First-principles data

GW (G0W0 from r²SCAN) run on SnF3 (Fm-3m), start: r²SCAN finished: calculated bandgap = 5.94 eV
DD-r²SCANH with spin-orbit coupling run on TlScGa2O6 (Cm) finished: calculated bandgap = 3.95 eV
r²SCAN run on LiGeSbTe3 (P3m1) finished: electronic contribution to the dielectric constant = 24.33
the Wannier-Mott model (on r²SCAN's masses and permittivity) run on KGeH3 (R3m) finished: effective Bohr radius of the Mott-Wannier exciton = 6.5 angstrom, Wannier–Mott exciton Rydberg energy Ry* = 0.366 eV
HSE run on matlockite-type BaHCl finished: calculated smallest valence-to-conduction band separation at the same k-point = 4.46 eV
r²SCAN run on K2NiF6 (Fm-3m) finished: maximum phonon frequency ω_max at the Gamma point (no NAC) = 655 cm-1, frequency ω of the phonon with the highest infrared intensity = 655 cm-1, relative contribution of the strongest band to the total infrared intensity = 70 %, integrated intensity of the strongest infrared band = 729 km/mol per formula unit, total integrated infrared absorption intensity per unit volume = 8.07 km/mol per Å³; vs observed: highest zone-centre phonon 658 cm⁻¹ (nu3 Ni-F stretch)
r²SCAN run on BaMnAsF (P4/nmm) finished: average electron effective mass = 2.76 m_e
r²SCAN+rVV10 run on NiAs-type IrTe, non-spin-polarized finished: V/N = 20.1 Å³/atom; vs observed: IrTe (P63/mmc): volume 18.09 Å³/atom (diffraction)
r²SCAN run on LiPdBi (F-43m) finished: solar absorptance αs (flat surface) = 24 %, negative of the ratio of the real to the imaginary part of the permittivity at 633 nm = 3.82, optical reflectivity at a wavelength of 633 nm = 87 %, visible light transmittance of a film 10 nm thick = 68 %
G0W0 from r²SCAN (without spin-orbit coupling, for such light atoms) run on Si2N3H (Cmc21) finished: calculated minimum direct band gap (G0W0+SOC) = 7.61 eV, calculated G₀W₀+SOC gap difference Eg(direct) − Eg(fundamental) = 0.16 eV
r²SCAN run on SrPt2Al2 (P4/nmm) finished: solar absorptance αs (flat surface) = 31 %, negative of the ratio of the real to the imaginary part of the permittivity at 633 nm = 0.84, optical reflectivity at a wavelength of 633 nm = 69 %, visible light transmittance of a film 10 nm thick = 34 %, 633 nm reflectivity contrast between light polarizations = 8 points
r²SCAN run on Ga5Si9As6 (P-4m2) finished: V/N = 21.5 Å³/atom
r²SCAN run on NaSrBN2 (Aem2) finished: static dielectric constant ε0 = 9.1
r²SCAN run on PtIn2 (Fm-3m) finished: V/N = 21.9 Å³/atom; vs observed: volume 21.48 Å³/atom (diffraction)
r²SCAN, of the electrons alone, at long wavelengths run on TlAlS2 (C2/c) finished: n_max − n_min = 0.048, refractive index = 2.387
r²SCAN+rVV10 run on TlYSe2 (P63/mmc) finished: formation enthalpy = -1.60 eV atom⁻¹